Calculated properties

At the r2SCAN+rVV10 level, Tl₃SmBi₂S₆ (C2/m, monoclinic) shows a splitting of the top two valence bands of 0.62 eV. At the r2SCAN+rVV10 level, C7H5Br2O2Re (P21/m) shows an electron occupation of the 5d subshell per rhenium atom of 5.5, a Re 5d-band center vs. VBM (occupied states) of -3.12 eV, an electron occupation of the 1s subshell per hydrogen atom of 0.6, a H 1s-band center vs. VBM (occupied states) of -6.90 eV, an electron occupation of the 2p subshell per carbon atom of 2.6 and a C 2p-band center vs. VBM (occupied states) of -5.75 eV. According to r2SCAN+rVV10, RbCuIrCl₆ (C2, monoclinic) has an average Bader volume of Rb of 28.4 Å3, an average Bader volume of Cu of 10.7 Å3, an average Bader volume of Ir of 14.6 Å3 and an average Bader volume of Cl of 28.0 Å3. According to r2SCAN+rVV10, LaVSe₄ (P1̄, triclinic) has a calculated electronic band gap of 1.16 eV. According to r2SCAN, Sr2Au7Ge (P-4m2) has a lightness in the CIE L*a*b* color space of 79, a CIE a* of 3, a b* (CIELAB color) of 11 and a metric chroma C*_ab of 11. At the r2SCAN level, Cu2PtSi (Imm2) shows a R(450 nm) of 49 %, a R(550 nm) of 56 %, a R(633 nm) of 61 % and a R(650 nm) of 61 %. At the r2SCAN level, La₂Y₅Sc₂ (P1̄, triclinic) shows a shear modulus of elasticity of 20.3 GPa, a modulus of elasticity in tension of 51.1 GPa, a Poisson's ratio of 0.26, a density ρ of 4.61 g cm⁻³, a bulk modulus (K) of 34.7 GPa and an A^U of 1.8. At the r2SCAN level, ErNi₂Al₃ (P6/mmm, hexagonal) shows a shortest Ni–Al bond length of 2.47 Å and a shortest Er–Ni bond length of 2.79 Å. At the r2SCAN+rVV10 shifted to the HSE06 gap level, SbCl₂F₅ (P1̄, triclinic) shows a refractive index in the long-wavelength limit of 1.52, a high-frequency relative permittivity of 2.32, a n(589 nm) of 1.54, an optical birefringence (λ → ∞) of 0.192, a birefringence Δn at 589 nm of 0.203 and an Abbe number of 40. According to r2SCAN+rVV10, YbPtBi (F-43m) has a band center ε_6s − E_F of occupied Bi states of -11.04 eV, an electron occupation of the 6p subshell per bismuth atom of 3.3 and a band center ε_6p − E_F of occupied Bi states of -2.80 eV. At the r2SCAN level, Ba₄SrMg₅ (P4/mmm, tetragonal) shows a R(450 nm) of 52 %, a R(550 nm) of 56 %, a R(633 nm) of 49 % and a R(650 nm) of 48 %. According to r2SCAN, SrCaCu₂O₄ (I4/mmm, tetragonal) has an electron effective mass m_n* (density of states) of 1.7 m_0, a CB effective density of states at 300 K of 5.4e+19 cm^-3, an energy separation to the next conduction band of the same spin of 4.15 eV, an effective mass of holes of 0.46 m_0, a DOS effective mass m*_DOS (holes) of 3.8 m_0 and a N_V (300 K) of 1.9e+20 cm^-3. At the r2SCAN level, La2RhCu4Ga3 (P-4m2) shows an electron occupation of the 5d subshell per lanthanum atom of 2.2, a band center ε_5d − E_F of occupied La states of -2.45 eV, an electron occupation of the 4f subshell per lanthanum atom of 0.2, a band center ε_4f − E_F of occupied La states of -1.76 eV, an electron occupation of the 4d subshell per rhodium atom of 8.5 and a band center ε_4d − E_F of occupied Rh states of -2.10 eV. At the r2SCAN+U level, TlAg2NiF8 (P2/m) shows an electron occupation of the 3d subshell per nickel atom of 8.1, a Ni 3d-band center vs. VBM (occupied states) of -2.86 eV, an electron occupation of the 2p subshell per fluorine atom of 5.7 and a F 2p-band center vs. VBM (occupied states) of -4.15 eV. At the r2SCAN+rVV10 level, C₁₁H₁₀Cl₂N₂O₉ (P2₁2₁2, orthorhombic) shows a principal component of the electric field gradient at the nitrogen site of 1.85 ×10²¹ V/m², a η of the EFG at N of 0.37, a N quadrupolar coupling magnitude of 0.916 MHz, a maximum nitrogen nuclear quadrupole resonance (NQR) frequency of 0.772 MHz, a principal component of the electric field gradient at the chlorine site of -0.34 ×10²¹ V/m² and a η of the EFG at Cl of 0.77. According to r2SCAN, Li₂BaMg(PO₄)₂ (P3̄, trigonal) has a linear pressure coefficient of E_g of 89.0 meV/GPa, a calculated band-gap deformation potential dE_g/d ln V of -8.33 eV, a calculated direct band gap deformation potential ∂E_g,dir/∂ln V of -8.11 eV and a bulk modulus (K) of 93.6 GPa. At the r2SCAN+rVV10 level, Cs₄In₂S₅ (P1̄, triclinic) shows a splitting of the top two valence bands of 0.08 eV. According to r2SCAN, Mg₄ZrNb₃N₈ (R3̄m, rhombohedral) has a formation enthalpy of -1.30 eV per atom. According to r2SCAN, K₄EuSi₃O₉ (Ama2, orthorhombic) has a formation enthalpy of -2.75 eV per atom. According to r2SCAN+rVV10 shifted to the HSE06 gap, C26H8F2N4S4 (P-1) has a 589 nm refractive index for polarization 50° off the c-axis of 0.98, a refractive index at 589 nm in a direction 38° from the b axis of 1.38 and a n(589 nm) at 38° from the a axis of 2.28. At the r2SCAN level, V₂CSb (R3̄m, rhombohedral) shows an average Bader volume of V of 9.6 Å3, an average Bader volume of C of 11.9 Å3 and an average Bader volume of Sb of 24.0 Å3. Experiment gives Rh2CuSn (Fm-3m) a volume of 14.51 Å³/atom (diffraction). At the r2SCAN level, Heusler Rh₂CuSn shows an atomic volume of 14.6 Å^3/atom. At the r2SCAN+rVV10 shifted to the HSE06 gap level, Tl₂YAcSe₄ (P2/m, monoclinic) shows a n_b(589 nm) of 2.87, an index of refraction along a at a wavelength of 589 nm of 2.88 and a refractive index at 589 nm normal to the ab plane of 2.95. According to r2SCAN, Rh₃IrPt₂ (P4/mmm, tetragonal) has an electronic density of states N(E_F) with SO coupling of 1.21 per eV per atom and a cohesive energy with SOC of 5.45 eV per atom. At the r2SCAN+rVV10 level, SrSb₅ (C2/m, monoclinic) shows a wavelength of the reflectance dip of 690 nm and a reflectance at the dip of 68 %. At the r2SCAN shifted to the HSE06 gap level, Tl₃Mg₂SnF₉ (P3̄m1, trigonal) shows a refractive index at 589 nm (E ⊥ c) of 1.89 and a refractive index along the c axis at 589 nm of 1.86. At the r2SCAN level, AuAlSn (P4/nmm, tetragonal) shows an average Bader volume of Au of 31.7 Å3, an average Bader volume of Al of 8.4 Å3 and an average Bader volume of Sn of 24.2 Å3. At the r2SCAN+rVV10 level, Hf₂Te₃ (R3̄, rhombohedral) shows an avg. Bader charge (Hf) of 1.57 e and an avg. Bader charge (Te) of -1.05 e. According to r2SCAN, Ti₄AgZn₅ (P4/mmm, tetragonal) has a shear modulus of elasticity of 61.5 GPa, a modulus of elasticity in tension of 156 GPa, a Poisson's ratio of 0.27, a density ρ of 6.75 g cm⁻³, a bulk modulus (K) of 114 GPa and an A^U of 0.86. At the r2SCAN+rVV10 level, Hf(HPO4)2·H2O (P21/c) shows a second-order elastic constant C46 of 9.3 GPa. At the r2SCAN level, Ba₂NiCuZn₆ (Fm3̄m, cubic) shows an unscreened free-carrier plasma energy ħω_p of 3.82 eV, a lowest bulk plasmon energy of 10.73 eV, a solar-weighted absorptance of an optically thick sample of 47 %, a VLT (10 nm film) of 16 % and a mean ε2 over 800–2500 nm (interband only, no Drude term) of 13. According to r2SCAN, Sc₄RuRh₂Sn (R3̄m, rhombohedral) has an ε_2 at 3 eV excluding the intraband (Drude) term of 11 and an ε_2 at 5 eV excluding the intraband (Drude) term of 12.